{"formula": "fluorite UO2", "xc": "r2SCAN+U", "bulk modulus [GPa]": 204, "expt.": "bulk modulus 212 GPa"}
{"formula": "orthorhombic Ta3N5", "xc": "r2SCANh", "theoretical band gap [eV]": 2.23}
{"formula": "tetragonal TbPO4", "xc": "r2SCAN+rVV10, under hydrostatic pressure", "bulk modulus [GPa]": 157}
{"formula": "trigonal Ba3NiTa2O9", "sg": "No. 164", "xc": "PBE0", "formation energy [eV per atom]": -2.96}
{"formula": "MgO", "sg": "Fm-3m", "xc": "HSE06", "remark": "of the electrons alone, at long wavelengths", "refractive index": 1.72, "birefringence": 0.000, "expt.": "refractive index 1.7366 (at 589 nm, isotropic)"}
{"formula": "szomolnokite (FeSO4·H2O)", "sg": "No. 15", "xc": "r2SCAN+D4, Reuss's bound, as under hydrostatic pressure", "bulk modulus [GPa]": 51, "expt.": "bulk modulus 45.2 GPa (high-pressure XRD)"}
{"formula": "AlB2-type ScB2", "sg": "P6/mmm", "xc": "HSE06+D3", "isotropic shear modulus [GPa]": 230, "isotropic Young's modulus [GPa]": 508, "isotropic Poisson's ratio": 0.103, "elastic constant C11 [GPa]": 567, "elastic constant C12 [GPa]": 46.1, "elastic constant C13 [GPa]": 67.2, "expt.": "Young's modulus 480 GPa (experiment quoted from Levchenko et al.)"}
{"formula": "rock salt RbI", "sg": "No. 225", "xc": "PBE+D3", "TO phonon at Γ [cm⁻¹]": 76.5, "expt.": "zone-centre TO phonon 74.3 cm⁻¹ (table mostly at 300 K)"}
{"formula": "orthorhombic Ni2Si", "xc": "revPBE", "lattice constant a [Å]": 5.055, "lattice constant b [Å]": 3.751, "lattice constant c [Å]": 7.109, "expt.": "a = 4.992, b = 3.741, c = 7.061 Å (on the paper's own axes)"}
{"formula": "stannite Cu2CdSnSe4", "xc": "HSE06+D3", "lattice constant a [Å]": 5.790, "lattice constant c [Å]": 11.295, "expt.": "a = 5.826 Å (tetragonal)"}
{"formula": "rhombohedral CsYTe3O8", "sg": "No. 148", "xc": "r2SCAN+rVV10", "volume [Å³ per atom]": 17.0, "expt.": "volume 17.48 Å³/atom (298 K, diffraction)"}
{"formula": "full-Heusler Ni2HfSn", "xc": "LDA", "lattice constant a [Å]": 6.137, "expt.": "a = 6.24 Å (diffraction)"}
{"formula": "orthorhombic CuSO4", "sg": "No. 62", "xc": "GGA-PBE", "volume [Å³ per atom]": 12.2, "expt.": "volume 11.30 Å³/atom (diffraction)"}
{"formula": "monoclinic KInS2", "sg": "No. 15", "xc": "vdW-DF3-opt2", "formation energy [eV per atom]": -1.00}
{"formula": "1T-NiTe2", "xc": "LDA", "formation energy [eV per atom]": -0.27, "expt.": "formation enthalpy -21 kcal/mol, or -0.304 eV/atom (298 K)"}
{"formula": "rock-salt NaBr", "sg": "Fm-3m", "xc": "revTPSS", "elastic constant C33 [GPa]": 41.8, "elastic constant C44 [GPa]": 9.7, "elastic constant C66 [GPa]": 9.7, "expt.": "C44 10.7 GPa (4.2 K)"}
{"formula": "hexagonal Ba4Ge3S9Cl2", "sg": "No. 173", "case": "lattice parameters and atomic positions from r2SCAN+rVV10", "xc": "B3LYP", "theoretical band gap [eV]": 4.04, "expt.": "band gap 2.91 eV (hexagonal)"}
{"formula": "tetragonal LaCoGe3", "sg": "No. 107", "xc": "optB86b-vdW", "volume [Å³ per atom]": 18.5, "expt.": "volume 18.67 Å³/atom (diffraction)"}
{"formula": "KPb2Cl5", "sg": "P21/c", "case": "on the r2SCAN+rVV10 structure", "xc": "G0W0 from r2SCAN, plus r2SCAN's shift by spin-orbit coupling", "remark": "it relaxed far from the starting structure", "theoretical least direct gap [eV]": 5.07, "expt.": "band gap 4.79 eV (monoclinic)"}
{"formula": "rock-salt SmS", "sg": "Fm-3m", "case": "4f electrons in the valence", "xc": "GGA-PBE", "net magnetic moment [μB per atom]": 2.95}
{"formula": "RbFeMo2O8", "sg": "P-3m1", "xc": "BLYP", "remark": "the highest polar mode's", "TO phonon at Γ [cm⁻¹]": 905}
{"formula": "rhombohedral Ag5IO6", "sg": "No. 167", "case": "at the r²SCAN equilibrium geometry", "xc": "evGW0", "theoretical band gap [eV]": 1.28, "expt.": "band gap 1.4 eV (optical)"}
{"formula": "tetragonal Fe2As", "sg": "No. 129", "xc": "AM05", "spin moment of Fe [μB]": 1.97, "expt.": "ordered moment 1.28 μB (for Fe, neutron diffraction)"}
{"formula": "hcp Tc", "sg": "P63/mmc", "xc": "r2SCAN0", "isotropic shear modulus [GPa]": 135, "isotropic Young's modulus [GPa]": 359, "isotropic Poisson's ratio": 0.332, "elastic constant C11 [GPa]": 607, "elastic constant C12 [GPa]": 261, "elastic constant C13 [GPa]": 209, "expt.": "shear modulus 123 GPa (hcp, polycrystal, 298 K), Young's modulus 322 GPa (hcp, polycrystal, 298 K), Poisson's ratio 0.31 (hcp)"}